Simulation summary

Q: What does PBE give for MnTe2 (space group Pa-3, cubic) (-1.5% biaxial strain in the (110) plane)?
A: The density is 7.136 g/cm³, the mean distance to the nearest neighbour is 2.704 Å, the shortest distance from Te to its first shell of neighbours is 2.701 Å, the longest distance from Te to its first shell of neighbours is 2.765 Å and the strain normal to the (110) plane is 1.128 %.
When unstrained MnTe2 (Pa-3) is measured, the density is 6.15 g/cm³ (from lattice constant).

Q: What does r²SCAN give for Cd3SeTe2 (space group C222, orthorhombic)?
A: The density is 6.303 g/cm³, the mean distance to the nearest neighbour is 2.787 Å, the lattice constant a is 4.527 Å, the lattice constant b is 7.612 Å, the lattice constant c is 10.27 Å and the mean distance from the Cd site to its 4 nearest neighbours is 2.812 Å.

Task: estimate the PBEsol result for LaYAl2O6 (space group I-42m, tetragonal).
Answer: density 6.021 g/cm³, mean distance to the nearest neighbour 1.993 Å, lattice constant a 5.257 Å, lattice constant c 7.538 Å and mean distance from the Y site to its 12 nearest neighbours 2.646 Å

Q: What does PBE+D3(BJ) give for ReVS4 (space group P-6m2, hexagonal)?
A: The density is 6.252 g/cm³, the mean distance to the nearest neighbour is 2.362 Å, the lattice constant a is 3.132 Å, the lattice constant c is 11.42 Å and the mean distance from the Re site to its 6 nearest neighbours is 2.394 Å.

Task: estimate the PBEsol result for PbSrTi2O6 (space group Amm2, orthorhombic).
Answer: density 6.698 g/cm³, mean distance to the nearest neighbour 2.015 Å, lattice constant a 7.787 Å, lattice constant b 5.541 Å, lattice constant c 5.591 Å and mean distance from the Pb site to its 12 nearest neighbours 2.808 Å

Task: estimate the PBEsol result for CoNi2Ge6 (space group Immm, orthorhombic).
Answer: density 7.579 g/cm³, mean distance to the nearest neighbour 2.430 Å, lattice constant a 3.992 Å, lattice constant b 5.630 Å, lattice constant c 11.93 Å and mean distance from the Ge site to its 4 nearest neighbours 2.440 Å

Task: estimate the PBE result for B2 HfCo (space group Pm-3m).
Answer: density 12.48 g/cm³, mean distance to the nearest neighbour 2.738 Å, lattice constant a 3.162 Å and mean distance from the Hf site to its 8 nearest neighbours 2.738 Å
In the lab, it shows a = 3.164 Å (diffraction).

Q: What does PBEsol give for Sn2SSe (space group R-3m, rhombohedral)?
A: The density is 5.790 g/cm³, the mean distance to the nearest neighbour is 2.903 Å, the lattice constant a is 4.137 Å, the lattice constant c is 20.22 Å and the mean distance from the Sn site to its 6 nearest neighbours is 2.924 Å.